First-principles data

We ran DFT-r2SCAN on HoCoSi2 in Cmcm and found that its volume-specific absorption cross-section σ_abs/V of a small sphere in H₂O (400–700 nm) is 17 μm²/μm³ and its volume-specific absorption cross-section σ_abs/V of a small sphere in H₂O (700–1350 nm) is 7.9 μm²/μm³.

When MgPd5Ga in P4/mmm is calculated with DFT-r2SCAN, the volume-specific absorption cross-section σ_abs/V of a small sphere in H₂O (400–700 nm) is 19 μm²/μm³ and the volume-specific absorption cross-section σ_abs/V of a small sphere in H₂O (700–1350 nm) is 5.9 μm²/μm³.

When Mg₈Au₃Bi₂ in Cmmm is calculated with DFT-r2SCAN, the ⟨ε2^inter⟩ (800–2500 nm) is 29.

We ran r2SCAN+rVV10 on SrHgPaBr₆ in P3̄1c and found that its spin splitting between the valence band edges is 0.50 eV and its fully spin-polarised energy range at the bottom of the conduction band is 0.45 eV.

When Ca₆Si₂ON in Fm3̄m is calculated with DFT-r2SCAN, the average QTAIM atomic volume of Ca is 14.2 Å3, the average QTAIM atomic volume of Si is 46.7 Å3, the average QTAIM atomic volume of O is 15.8 Å3 and the average QTAIM atomic volume of N is 18.1 Å3.

We ran DFT-r2SCAN on C40 NbGe₂ and found that its maximum ρλ over the transport axes is 18.1 ×10⁻¹⁶ Ω m².

When UHf₃N₄ in R3̄m is calculated with DFT-r2SCAN, the site-resolved magnetic moment (U) is 1.59 μ_B.

When VWMo in Amm2 is calculated with DFT-r2SCAN, the ε2 at 0.5 eV excluding the intraband (Drude) term is 79, the ε2 at 0.75 eV excluding the intraband (Drude) term is 49, the ε2 at 1 eV excluding the intraband (Drude) term is 39, the ε2 at 1.25 eV excluding the intraband (Drude) term is 38, the ε2 at 1.5 eV excluding the intraband (Drude) term is 32 and the ε2 at 2 eV excluding the intraband (Drude) term is 26.

We ran r2SCAN shifted to the HSE06 gap on SrHfO₃ in P4mm and found that its E_onset (direct absorption, α = 1/μm) is 5.70 eV, its theoretical optical absorption onset relative to Eg is 0.34 eV, its E_onset (direct absorption, α = 10/μm) is 6.34 eV, its 589 nm absorption coefficient due to k-conserving transitions is 0.00 per μm and its photovoltaic efficiency limit of a 0.5 μm film from direct optical transitions is 0.0 %.

When CsTlIrF₆ in P312 is calculated with r2SCAN shifted to the HSE06 gap, the refractive index perpendicular to the c axis at 589 nm is 1.35 and the real part of the refractive index for E ∥ c at 589 nm is 1.56.

When La₅Y₃S₈ in R3̄m is calculated with DFT-r2SCAN, the ⟨ε2^inter⟩ (800–2500 nm) is 5.5.

When ScPtGaAl in Cmc2₁ is calculated with DFT-r2SCAN, the Ga 4p orbital occupancy per atom is 2.5, the centre of gravity of the occupied Ga 4p states with respect to the Fermi energy is -3.34 eV, the Al 3p orbital occupancy per atom is 2.3 and the centre of gravity of the occupied Al 3p states with respect to the Fermi energy is -3.49 eV.

We ran DFT-r2SCAN on BaIr₂Cu in R3m and found that its formation energy per atom is -0.23 eV atom⁻¹.

We ran r2SCAN+rVV10 on C8H12I2N4Se2 in P-1 and found that its theoretical Eg is 2.36 eV.

We ran DFT-r2SCAN on Mg₃Ir₂Si₃ in Pnma and found that its plasma frequency is 2.45 eV, its Fermi velocity vF (rms) is 3.76 ×10⁵ m/s, its resistivity–mean free path product (ρλ) is 33.8 ×10⁻¹⁶ Ω m², its lowest free-carrier plasma energy is 1.67 eV, its highest plasma frequency ωp in any direction is 2.93 eV and its ρλ product along the best axis is 26.3 ×10⁻¹⁶ Ω m².

As measured, SrLaCuS3 (alloy, Pnma) has a band gap of 1.86 eV (diffuse reflectance). When SrLaCuS₃ in Pnma is calculated with DFT-r2SCAN, the band gap Eg neglecting spin-orbit coupling (r2SCAN) is 1.35 eV.

We ran DFT-r2SCAN on Mg₃RhCu₂In₃ in P6̄2m and found that its unscreened free-carrier plasma energy ħω_p is 5.20 eV, its lowest principal unscreened plasma frequency is 4.55 eV, its position of the lowest plasmon resonance is 12.37 eV, its localised surface plasmon Q factor (−ε1/ε2) for 633 nm light is 0.84, its fraction of incident sunlight absorbed by an opaque specimen is 27 % and its visible light transmittance of a 10 nm film is 23 %.

When La4Ga3 in R-3m is calculated with DFT-r2SCAN, the ε2 at 0.5 eV excluding the intraband (Drude) term is 68, the ε2 at 0.75 eV excluding the intraband (Drude) term is 41, the ε2 at 1 eV excluding the intraband (Drude) term is 41, the ε2 at 1.25 eV excluding the intraband (Drude) term is 35, the ε2 at 1.5 eV excluding the intraband (Drude) term is 27 and the ε2 at 2 eV excluding the intraband (Drude) term is 20.

We ran DFT-r2SCAN on VRh₅Zn₄ in P4/mmm and found that its net magnetic moment μ is 0.08 μ_B/atom.

We ran r2SCAN+U on Bi2MnScO6 in C2/c and found that its average volume per atom is 13.1 Å3/atom.

When Y₈InSn₅ in I4̄ is calculated with DFT-r2SCAN, the principal EFG component Vzz at the In site is 2.75 ×10²¹ V/m², the asymmetry parameter η of the In EFG tensor is 0.00, the magnitude of CQ(In) is 51.4 MHz and the In NQR frequency ν_NQR (highest line) is 8.56 MHz.

When SbI2F6 in P-1 is calculated with r2SCAN + SOC, the spin-orbit-induced spin splitting in the valence band is 0.00 meV, the spin-splitting parameter α of the valence band is 0.00 eV Å, the SOC-induced conduction-band spin splitting is 0.00 meV and the spin-splitting coefficient αCB is 0.00 eV Å.

We ran DFT-r2SCAN on AgCu₂TeS in P2₁/m and found that its DOS at the Fermi level (SOC included) is 0.48 per eV per atom.

When 12H-Na₂Ba₆Mn₂Ru₂O₁₇ is calculated with r2SCAN+U, the net magnetic moment μ is 0.00 μ_B/atom.